DFT results

* tetragonal Fe<sub>2</sub>AlB<sub>2</sub> (space group I4<sub>1</sub>/amd): r²SCAN volume 9.1 Å³ per atom [experiment: Fe2AlB2 (Cmmm): volume 9.28 Å³/atom (diffraction)]